Computed values

When CuInBr4 in C2/m is calculated with PBE+D3(BJ) (remark: doubtful), the hole effective mass (harmonic mean over directions) is 1.974 mₑ. When W4SeTe7 in P3m1 (-2% uniaxial strain along [1-100]) is calculated with HSE06@PBE, the calculated minimum direct band gap is 1.145 eV. We ran MACE-MPA-0+D3(BJ) (machine-learned potential) on GeSi3O8 in C2 (+2% biaxial strain in the (001) plane) and found that its strain energy is 2.095 meV per atom and its ⟨σ_∥⟩ (tension positive) is 1.120 GPa. We ran PET-OMAD-S (machine-learned potential) on Al6P5As in Pm and found that its formation enthalpy is -0.54 eV/atom. We ran rev-vdW-DF2 on NbSnSe2Te2 in P2/m and found that its formation enthalpy is -0.40 eV/atom. We ran PBE on In3Ga2NSb4 in R3m and found that its mass density is 5.525 g/cm³, its mean nearest-neighbor separation is 2.556 Å, its cell length a is 4.361 Å, its cell length c is 53.92 Å and its mean bond length between the N site and its 4 nearest neighbours is 2.408 Å. When SmRh2InBi in I4mm is calculated with r2SCAN, the density of states N(E) averaged over approximately E_F ± 0.2 eV is 1.119 states/eV per atom, the near-E_F spin polarization is 62.24 % and the largest local magnetic moment (spin contribution) is 5.422 Bohr magnetons. When Fe5Co2PdNi2 in P4/mmm (at 6 GPa) is calculated with PBE, the magnetic moment per atom is 1.87 Bohr magnetons per atom. When CuAlSn2O6 in R3 is calculated with rigid-ion Morse (force field), the elastic constant C44 is 52.62 GPa, the Poisson's ratio (Voigt–Reuss–Hill average) is 0.318, the polycrystalline longitudinal sound velocity is 6.114 km s⁻¹, the transverse wave speed c_T in a polycrystalline solid is 3.160 km s⁻¹ and the Debye characteristic temperature from elastic data is 483.2 K. When LiNb2O5 in Cmmm (+0.75% uniaxial strain along [010]) is calculated with PBEsol, the mean atomic volume is 12.1 Å³/atom. We ran PBE on MnCoPtNi5 in Pmmm (-0.5% biaxial strain in the (001) plane) and found that its mean atomic volume is 11.8 Å³/atom. When gamma-gallium monoselenide (+1% biaxial strain in the (0001) plane) is calculated with PBE+D3(BJ), the frequency of the lowest Γ-point optical mode (negative values denote imaginary frequencies) is 55.14 cm-1. As measured, InTe (Fm-3m) at ambient pressure has a volume of 29.22 Å³/atom (diffraction). We ran LAK on rock-salt indium(II) telluride (at 1 GPa) and found that its mean atomic volume is 31.8 Å³/atom. We ran PBE on SnSi6C7 in R3m (+2.25% shear strain between [0001] and [1-100]) and found that its strain energy is 2.386 meV per atom and its σ_shear is 3.019 GPa. We ran PBE+D3(BJ) on TiPt3Se4Te4 in P3m1 and found that its cell length a is 3.836 Å, its cell length c is 20.96 Å, its mass density is 9.072 g/cm³ and its mean nearest-neighbor separation is 2.622 Å. Experimentally, AuMn (Pm-3m) has a = 3.255 Å (β, CsCl type). When B2 AuMn in Pm-3m is calculated with PBE (remark: not the ground state), the mass density is 12.57 g/cm³, the mean nearest-neighbor separation is 2.786 Å, the cell length a is 3.217 Å and the mean bond length between the Mn site and its 8 nearest neighbours is 2.786 Å.